Calculated properties

Task: estimate the r2SCAN+rVV10 result for indium (space group Pmmm).
Answer: V/N 27 A^3/atom
When In (I4/mmm) is measured, the volume is 26.14 Å³/atom (diffraction).

Q: What does DFT-r2SCAN give for Sr2PtHfO6 (space group P2_1/c)?
A: The V/N is 13 A^3/atom.